First-principles data

According to PBEsol+D3, Li2BaTe2 (I4/mmm) has a formation energy of -1.39 eV/atom. According to optB88-vdW, Ni2Ta4S7O5 (Amm2) (remark: doubtful: it includes the strain energy of another functional's geometry) has a formation energy of -1.51 eV/atom. According to DFT (LDA), ZrHf2O6 (Cm) (remark: doubtful: it includes the strain energy of another functional's geometry) has a formation energy of -3.69 eV/atom. According to DFT (LDA), SrIrGe2 (R-3m) has a formation energy of -0.59 eV/atom. At the vdW-DF-cx level, C15 ZrCo2 (Fd-3m) shows a formation energy of -0.38 eV/atom. When it is measured, the formation enthalpy is -107 kJ/mol (298 K, direct synthesis calorimetry). At the r²SCAN+D3(BJ) level, Au2GeTe3 (Cmc2_1) (remark: doubtful: the cells may differ in a second way, such as a distortion that only some of them made, so their differences needn't come from the stated change) shows a formation energy of 0.03 eV/atom. At the vdW-DF3-opt2 level, CdIn4Sb4Se (R3m) (remark: doubtful: it includes the strain energy of another functional's geometry) shows a formation energy of -0.16 eV/atom. At the DFT-r2SCAN level, Co3PdNi8 (C2/m) shows a formation energy of 0.02 eV/atom.